Computed values

r2SCAN meta-GGA predicts that a (110)-oriented Nb$_2$Rh$_3$Zn surface (space group P4/mmm) (film thickness 6.1 Å) has a workfunction of 4.56 eV.
DFT (PBEsol) gives a neutral Ca vacancy (4-fold site) in Ca3Pd2 (space group R-3) (30-atom cell, Ca-rich) a formation energy of 2.35 eV.
r2SCAN meta-GGA gives In replacing Al (InAl) in CoPtNi$_2$Al$_4$ (space group I4/mmm) (1 in every 16 substituted) an electronic DOS in a window of about ±0.4 eV centered on the Fermi energy of 0.348 states/eV per atom, a spin polarisation near the Fermi level of -6.23 %, a total spin moment m$_s$ of the cell of 6.079 Bohr magnetons and a maximum local spin moment of 1.336 Bohr magnetons.
N12 gives a (110)-oriented Cu$_4$As surface (space group I4/m) (film thickness 8.2 Å) a workfunction of 4.79 eV.
GLLB-SC gives a sheet of W2MoS6 (space group Cm) (1 layer) a theoretical energy gap of 2.29 eV.
r2SCAN meta-GGA predicts that a (11$\bar{2}$0)-oriented MgHf$_4$InN$_2$ surface (space group P$\bar{6}$m2) (film thickness 8.0 Å) has a surface energy per unit area of 1.87 J m-2.
r2SCAN meta-GGA gives a neutral Ag-site vacancy (VAg) in Ca$_2$RuAgO$_6$ (space group R3) (supercell of 40 atoms) a theoretical E$_{gap}$ (HOMO-LUMO) of 0.157 eV.
r2SCAN meta-GGA gives a neutral O-site vacancy (VO) (site 2 of 2) in BaSr$_2$Ti$_3$O$_9$ (space group P$\bar{3}$m1) (supercell of 30 atoms) a mean radial shift ⟨Δr⟩ of the defect's first neighbours (negative if inward) of 0.140 Å and a max. displacement of host atoms of 0.141 Å.
DFT (PBEsol) gives a (110)-oriented V$_2$CrCo surface (space group P4/mmm) (film thickness 8.1 Å) a surface energy per unit area of 2.91 J m-2.
r2SCAN meta-GGA gives In replacing Mg (InMg) in MgCo$_2$B$_2$ (space group I4/mmm) (1 in every 5 substituted) a cell length a of 3.454 Å, a lattice parameter c of 8.145 Å, a ⟨d⟩ from the doped site to its 16 NNs of 2.663 Å and a change in average atomic volume of 1.093 %.
r2SCAN meta-GGA predicts that the (010) surface of PbTiO$_3$ (lead titanate) (space group C2/m) (film thickness 5.7 Å) has an average nearest-neighbor distance of 1.925 Å, an extent of the slab's atomic coordinates along the surface normal of 4.251 Å and a shortest nearest-neighbor distance of 1.779 Å.
HSE06 hybrid DFT predicts that a (100)-oriented Pt$_3$Cu$_4$ surface (space group I4/mmm) (film thickness 4.1 Å) (remark: doubtful: it includes the strain energy of another functional's geometry) has a surface energy per unit area of 1.78 J m-2.
r2SCAN meta-GGA gives Mn replacing Ti (MnTi) in HfTiIr$_4$Zn$_2$ (space group P4/mmm) (1 in every 4 substituted) a ΔE$_{sub}$ of 1.66 eV.
HSE06 hybrid DFT predicts that RbSmSe$_2$ (space group R$\bar{3}$m) has a net magnetization of 1.25 μ_B/atom.
PBEsol+U predicts that PbFCl-type cerium oxychloride has an atomic volume of 18.7 Å^3/atom. In the lab, it shows a volume of 19.08 Å³/atom (diffraction).
HSE06 hybrid DFT gives Sn replacing Al (SnAl) in SrTiPt$_2$Al (space group I$\bar{4}$m2) (1 in every 5 substituted) an electronic DOS in a window of about ±0.4 eV centered on the Fermi energy of 0.658 states/eV per atom.
optB88-vdW gives neutral antisite Pd on the Ca sublattice (PdCa) in CaPd$_2$GeSi (space group P4/nmm) (vs. pure elements, 30 atoms/cell) (remark: doubtful: it includes the strain energy of another functional's geometry) a formation energy of 2.50 eV.
TPSSh gives a neutral Ba-site vacancy (VBa) (next to 4 H) in Ba$_8$Sb$_4$OH$_2$ (space group I4/mmm) (supercell of 30 atoms) (remark: doubtful: the moment doesn't fit the electron count, so bands are partly filled on this k-mesh) a theoretical largest eigenvalue gap in the neighborhood of the Fermi level of 0.713 eV, a theoretical E$_{gap}$ (HOMO-LUMO) of 0.000 eV, a total spin moment m$_s$ of the cell of 0.995 Bohr magnetons and a maximum local spin moment of 0.076 Bohr magnetons.
r²SCAN+rVV10 gives a neutral Cu interstitial in FeAs2O (space group Pmc21) (32-atom cell) a max. displacement of host atoms of 0.257 Å.
HSE12s+SOC predicts that a (100) slab of MgAg$_2$Cu (approximately 10 Å in thickness, {110}-oriented in the parent tetragonal frame, gold in place of the outermost silver) has an electronic DOS in a window of about ±0.2 eV centered on the Fermi energy of 0.295 states/eV per atom.
DFT-LDA predicts that a neutral Ag-on-Mg antisite in MgAg2SiS4 (space group I-42m) (32-atom cell, from the pure elements) (remark: doubtful: it includes the strain energy of another functional's geometry) has a formation energy of 2.75 eV.
r2SCAN meta-GGA gives a (110)-oriented BaSrPt surface (space group F$\bar{4}$3m) (film thickness 5.3 Å) a surface energy per unit area of 0.48 J m-2.
HSE06 hybrid DFT predicts that a (11$\bar{2}$0)-oriented CsYMnBr$_6$ surface (space group P312) (film thickness 3.5 Å) has an EA of 2.41 eV.
HSE06 hybrid DFT gives a (11$\bar{2}$0)-oriented TiWN$_2$ surface (space group P3m1) (film thickness 4.6 Å) (remark: doubtful) a theoretical smallest valence-to-conduction band gap at the same k-point of 0.327 eV.